First-principles data

Within DFT (LDA), Ge3S4Te2 (space group P-3m1, trigonal) is found to have a density of states within about 0.2 eV of the Fermi level of 0.441 states/eV per atom.
Within rMGGAC, BN (space group Fmm2, orthorhombic) ((010)-plane biaxial strain: +2%) is found to have a theoretical smallest direct gap of 5.457 eV. In experiments on BN (hexagonal (layered), P63/mmc), the smallest direct gap is 6.42 eV (film, 300 K, photocurrent excitation spectroscopy).